Crystal  Symmetry  Theory  a-axis lattice constant [Å]  Unit cell dimension c [Å]  expt.
Nb5Ga3  #140  r²SCAN0  10.291  5.021  a = 10.301, c = 5.06 Å (diffraction)